rhombohedral LaCoH6 (space group #166), -0.5% biaxial strain parallel to (0001)
functional: LDA
static εr: 27.9

tetragonal La2NbAsO8 (space group #119), +2% biaxial strain parallel to (100)
functional: PBEsol
static εr: 13.6

rhombohedral BSiPN4 (space group #146), +4.5% biaxial strain parallel to (10-10)
functional: r²SCAN
static εr: 6.6

cubic LaScF6 (space group #225)
functional: PBEsol
static εr: 7.6

orthorhombic GaAl3N4 (space group #31)
functional: r2SCAN+D3(BJ)-ATM
static εr: 8.5

monoclinic LaCN2Cl (space group #11)
functional: PBEsol
static εr: 14.0

BaSbBiO6 (space group P312)
functional: PBEsol
static εr: 11.3

Mg3CdO4 (space group P-6m2)
functional: PBEsol
static εr: 11.4

orthorhombic AgZnCl3 (space group #36)
functional: r2SCAN+D3(BJ)
static εr: 6.1

triclinic Na2BeGeSe3S (space group #1)
functional: r²SCAN
static εr: 9.3

rhombohedral Cs3Rb2AuSb2 (space group #166)
functional: PBEsol
static εr: 14.3

Bi4Se3O4 (space group Amm2)
functional: PBEsol
remark: doubtful
static εr: 94.9

hexagonal BaSnTeO6 (space group #188)
functional: r2SCAN+D3(BJ)-ATM
static εr: 8.6

monoclinic GaSi3C3N (space group #6)
functional: r²SCAN
static εr: 10.2

monoclinic magnesium hafnate (space group #12)
functional: r²SCAN
static εr: 16.6

monoclinic Y2NBr3 (space group #12)
functional: r²SCAN
static εr: 7.9

monoclinic CdIn2Se2Te2 (space group #5)
functional: r²SCAN
remark: doubtful
static εr: 10.9

monoclinic CaTaNbO6 (space group #8)
functional: r²SCAN
static εr: 13.9

LiYTe2 (space group I41/amd)
functional: PBEsol
remark: doubtful
static εr: 22.1

monoclinic Sc2AlGaN4 (space group #12), +1.2% biaxial strain parallel to (001)
functional: PBEsol
static εr: 41.2

orthorhombic Mg2CdZnTe4 (space group #25), +1.12% shear, axes [010] and [100]
functional: r²SCAN
static εr: 8.9

LaInO3 (space group P63/mmc), -3% uniaxial strain along [11-20], other dimensions held
functional: PBEsol
static εr: 20.8
lab value: unstrained LaInO3 (orthorhombic perovskite, Pnma): static permittivity 23.7 (single crystal)

hexagonal magnesium cyanamide (space group #194), +2.25% shear, axes [1-100] and [0001]
functional: PBEsol
static εr: 8.5

monoclinic Sr2Ca2Mg2As3P (space group #8)
functional: r²SCAN
static εr: 15.5

orthorhombic Ba3BrCl5 (space group #38)
functional: r2SCAN+D3(BJ)-ATM
static εr: 11.0

monoclinic Mg3Zn3SSe2Te3 (space group #6)
functional: PBEsol
remark: doubtful
static εr: 9.5

AgPbSeF (space group P4/nmm), -1.5% biaxial strain in the (001) plane, other dimensions held
functional: N12
static εr: 53.9

rhombohedral Rb3AuC4N4 (space group #161)
functional: PBEsol
static εr: 6.8

Be2Cd3STe4 (space group Imm2), at 6 GPa
functional: PBEsol
remark: doubtful
static εr: 10.7

rhombohedral Zn3Ga2Se6 (space group #146)
functional: r²SCAN
static εr: 9.7

rhombohedral Ca2Y4SO7 (space group #160)
functional: PBEsol
static εr: 15.9

Cs2Na2ZrS3Se (space group P1)
functional: r²SCAN
static εr: 6.2